Calculated properties

Formula & Symmetry & Case & Method & Remark & Result & measured \\
\hline
hexagonal Ba$_{2}$PtAuAs$_{2}$ & P-6m2 & - & DFT-PBE & doubtful: it includes the strain energy of another functional's geometry & ΔH$_{f}$ -1.0 eV/atom & - \\
rhombohedral In$_{7}$P$_{2}$As$_{5}$ & R3m & - & GFN1-xTB (tight binding) & - & Hill shear modulus 15.61 GPa; Hill Young's modulus E$_{H}$ 42.89 GPa; elastic constant C$_{11}$ 81.04 GPa; elastic constant C$_{12}$ 46.59 GPa; elastic constant C$_{13}$ 41.58 GPa; elastic constant C$_{33}$ 87.45 GPa & - \\
trigonal HfSeTe & P3m1 & ultrathin sheet, 1-layer slab & DFT-PBE & - & density of states N(E) averaged over approximately E$_{F}$ ± 0.2 eV 0.224 states/eV per atom & - \\
orthorhombic MgZnF$_{4}$ & Cmmm & (100) surface, thickness t = 16.8 Å & DFT-PBE & - & E$_{vac}$ − E$_{CBM}$ 4.6 eV & - \\
tetragonal Ba$_{2}$SnPbO$_{6}$ & I4/m & (100) surface, thickness t = 5.9 Å & PBE0@PBE & doubtful: differences from other cells or methods may come from unequal k-meshes, smearings or other settings & computed smallest valence-to-conduction band gap at the same k-point 3.321 eV & - \\
NbZrCN & P4/mmm & neutral C interstitial, 32-atom cell, from the pure elements & DFT-PBEsol & - & formation energy E$_{f}$ 3.9 eV & - \\
orthorhombic ZrTiN & Pmn2$_{1}$ & - & RPBE & - & density of states N(E) averaged over approximately E$_{F}$ ± 0.2 eV 0.506 states/eV per atom & - \\
rhombohedral CaMgS$_{2}$ & R-3m & (11-20) surface, thickness t = 7.7 Å & HSE06@PBE & - & E$_{vac}$ − E$_{CBM}$ 2.2 eV & - \\
rock salt PbS & - & - & DFT-PBE & - & bulk modulus B 53 GPa & bulk modulus = 62 GPa (cubic, polycrystal, 293 K) \\
TaTiO4 & Cmmm & (010) surface, 3.4 Å film & DFT-PBE & - & surface energy σ 0.8 J/m2 & - \\
tetragonal YScN$_{2}$ & P4/mmm & - & PET-MAD-S 1.6 (machine-learned potential) & - & mean atomic volume 13 A^3/atom & - \\
trigonal In$_{3}$AlGa$_{2}$P$_{3}$As$_{3}$ & P31m & (10-10) surface, thickness t = 6.2 Å & PET-OMAD-S+D3(BJ) (machine-learned potential) & - & surface energy σ 0.8 J/m2 & - \\
orthorhombic In$_{3}$PAsSb & Imm2 & (010) surface, thickness t = 10.9 Å & PET-OMAD-S (machine-learned potential) & - & surface energy σ 0.5 J/m2 & - \\
orthorhombic TaNbO$_{5}$ & Immm & V$_\text{O}^{0}$ (site 1 of 5), 42-atom cell, chemical potentials of the pure elements & DFT-PBE & - & formation energy E$_{f}$ 4.9 eV & - \\
In5GaSe5S & Cm & sheet, 1 layer & PBE+D3(BJ) & - & ΔH$_{f}$ -0.4 eV/atom & - \\
hexagonal TaMoS$_{2}$Se$_{2}$ & P-6m2 & Sb$_\text{Mo}$, -3% biaxial strain in the (0001) plane (indexed on the ordered cell), 1 in 4 & MACE-MPA-0 (machine-learned potential) & doubtful: it includes the strain energy of another functional's geometry & substitutional energy 5.5 eV & - \\
orthorhombic Fe$_{3}$Ni$_{5}$ & Amm2 & - & DFT-PBE & doubtful: it includes the strain energy of another functional's geometry & ΔH$_{f}$ 0.0 eV/atom & - \\
wurtzite InP & P6$_{3}$mc & Cd$_\text{In}$, 1 out of 18 & DFT-PBE & doubtful & substitutional energy 0.9 eV & - \\
orthorhombic TiNbGe$_{2}$ & Cmmm & (010) surface, thickness t = 9.4 Å & RPBE & doubtful: it includes the strain energy of another functional's geometry & surface energy σ 0.9 J/m2 & - \\
monoclinic AlSe & C2/m & ultrathin sheet, 2 monolayers & rev-vdW-DF2 & - & valence band maximum below the vacuum level 5.2 eV & - \\
cubic Rb$_{2}$SbCl$_{6}$ & Fm-3m & Br$_\text{Cl}$, 1 out of 24 & PBE+D3(BJ) & doubtful & density of states N(E) averaged over approximately E$_{F}$ ± 0.4 eV 0.247 states/eV per atom & - \\
NbWMo2S8 & P3m1 & neutral Mo vacancy (site 2 of 2), 36-atom cell & PBE+D3(BJ) & - & average outward displacement of the defect's nearest neighbors 0.053 angstrom; maximum host-atom displacement 0.100 angstrom & - \\
Mg2Ga3AlO8 & Imm2 & Si substituting for Ga (6-fold site), 1 in 6 & DFT-PBE & - & computed largest spacing between adjacent energy levels near the Fermi level 3.112 eV; computed HOMO-LUMO energy gap ΔE$_{HL}$ 0.000 eV & - \\
In3Ga2Al3PN7 & Cm & - & vdW-DF & - & mean atomic volume 15 A^3/atom & - \\
wurtzite InN & - & - & SevenNet-l3i5+D3(BJ) (machine-learned potential) & - & mean atomic volume 16 A^3/atom & volume = 15.39 Å³/atom (diffraction) \\
orthorhombic ZrTiSi$_{4}$ & Amm2 & Ni$_\text{Si}$ (site 4 of 4), 1 out of 20 & DFT (LDA) & - & density of states N(E) averaged over approximately E$_{F}$ ± 0.4 eV 0.297 states/eV per atom & - \\
AlN & - & neutral N-on-Al antisite in a sheet, 32-atom cell & DFT-PBE & - & electron work function 2.9 eV & - \\
cubic perovskite SrTiO$_{3}$ & - & Mg$_\text{Sr}$, 1 out of 8 & DFT-PBEsol & - & computed largest spacing between adjacent energy levels near the Fermi level 1.872 eV; computed HOMO-LUMO energy gap ΔE$_{HL}$ 1.872 eV & undoped SrTiO3 (cubic perovskite, Pm-3m): band gap = 3.2 eV \\
orthorhombic TiTaSi$_{4}$ & F222 & (110) surface, thickness t = 6.2 Å & DFT-PBEsol & - & surface energy σ 2.8 J/m2 & - \\
monoclinic Ta$_{2}$Nb$_{3}$N$_{5}$ & C2 & (100) surface, thickness t = 5.2 Å & TPSS & - & valence band maximum below the vacuum level 3.2 eV & - \\
monoclinic Mg$_{2}$CdHg$_{3}$S$_{6}$ & Cm & - & DFT-r2SCAN & - & mean Cd–neighbor distance (4 nearest neighbors) 2.555 angstrom; mean Mg–neighbor distance (4 nearest neighbors) 2.463 angstrom & - \\
monoclinic SiGe$_{3}$ & Cm & - & Tersoff (force field) & - & mean atomic volume 23 A^3/atom & - \\